At the HSE06 hybrid DFT level, Cu₂HfZr₂S₈ (#12) shows a calculated band gap of 0.0 eV.

According to r2SCAN meta-GGA, Fe2P-type palladium silicide ([11-20] axis strained uniaxially by -1.5%) has a mean transverse strain ε_trans of 0.688 %.

According to rVV10, HfNbSe₃Te (#6) has a formation energy per atom of -0.9 eV/atom.

According to DFT-LDA, W₂TaS₂Se₂Te₂ (#156) has a N(E) within ~0.2 eV of EF of 0.491 states/eV per atom.

At the DFT (PBEsol) level, Mg₄Zn₂S₃Te₃ (#156) shows a c13 of 30.83 GPa, a c33 of 81.35 GPa, a c44 of 13.22 GPa, a Hill-averaged Poisson ratio of 0.341, a polycrystalline longitudinal elastic wave velocity vl of 4.407 km/s and a polycrystalline shear wave velocity of 2.166 km/s.

According to PET-OMAD-S (machine-learned potential), Pd₁₀CdGaAs₂ (#47) (+0.5% (100) biaxial strain) has a cell volume per atom of 16 Å³ per atom.

At the LAK level, ZrTi3Si3Ge (Pm) (remark: doubtful: it includes the strain energy of another functional's geometry) shows a formation energy per atom of -0.7 eV/atom.

According to DFT (PBEsol), TlRuCrO₆ (#163) (remark: doubtful: the cell isn't fully relaxed) has a formation energy per atom of -1.2 eV/atom.

According to DFT (PBEsol), ZrCr₄Co (#123) (remark: doubtful) has a total magnetic moment per atom of 0.3 μB per atom.

At the r2SCAN+rVV10 level, Co₃Ru₂ (#123) shows a N(E) within ~0.2 eV of EF of 1.115 states/eV per atom, a spin polarisation near the Fermi level of -22.23 % and a largest local spin magnetic moment μ_spin of 1.972 μ_B.

At the DFT (PBEsol) level, Sn3As4 (P-43m) (at 3 GPa) shows a mh* (harmonic average over directions) of 0.313 m_0.

According to evGW0@PBEsol, Cu3AuS2 (R32) (+4.5% uniaxial strain along [0001], other dimensions held) has a calculated minimum direct energy gap of 1.867 eV.

According to HSE03, Hf3SnS5Se3 (P3m1) has a calculated minimum direct energy gap of 1.544 eV.

According to rVV10, C20H12N4NiS8 (P-1) (at 1 GPa) has a N(E) within ~0.4 eV of EF of 0.102 states/eV per atom, a spin polarisation near the Fermi level of -5.67 % and a largest local spin magnetic moment μ_spin of 0.232 μ_B.

At the MACE-MPA-0 (machine-learned potential) level, Ca₃ZnO (#221) (remark: without LO-TO splitting) shows a highest Γ-point phonon frequency of 244 1/cm.

At the vdW-DF2 level, La₂Cr₂C₃ (#12) shows a calculated band gap of 0.0 eV.

At the HSE06 hybrid DFT level, Zn₂BeCd₃Se₆ (#156) shows a cell volume per atom of 25 Å³ per atom.

At the DFT (PBEsol) level, willemite-II silicon nitride (+1% (001) biaxial strain) shows a lowest zone-center optical phonon frequency (negative if imaginary) of 269.8 1/cm, an average ε∞ of 4.754, a long-wavelength index of refraction (isotropic average) of 2.180 and a linear birefringence (e-ray index minus o-ray index) of -0.008. Experimentally, unstrained Si3N4 (P63/m) has an electronic permittivity of 4. Experimentally, unstrained Si3N4 (phase not stated) has a refractive index of 2 (at 500 nm).

At the HSE06 hybrid DFT level, Pb₂SnTiO₆ (#225) shows a calculated band gap of 3.8 eV.

According to MS1, Ag₄Co (#72) ([100] axis strained uniaxially by +1.5%) has a total magnetic moment per atom of 0.4 μB per atom.

According to DFT (PBEsol), NaMoTl₂F₆ (#225) has a Hill-averaged Poisson ratio of 0.350, a polycrystalline longitudinal elastic wave velocity vl of 3.221 km/s, a polycrystalline shear wave velocity of 1.546 km/s and a Debye characteristic temperature from elastic data of 206.3 K.

At the MACE-MPA-0+D3(BJ) (machine-learned potential) level, beta-germanium nitride (under biaxial strain of +3% in the (11-20) plane, other dimensions fixed) shows a strain energy of 28.81 meV per atom and a ⟨σ∥⟩ (tension positive) of 11.29 GPa.

At the DFT (PBEsol) level, Pb2Zn6Se4Te3S (Fmm2) (remark: doubtful: two programs disagree under PBEsol) shows an electron effective mass m* of 0.28 m_0.

At the vdW-DF level, cesium hexafluoronickelate(IV) (#225) shows a mh* (harmonic average over directions) of 4.445 m_0.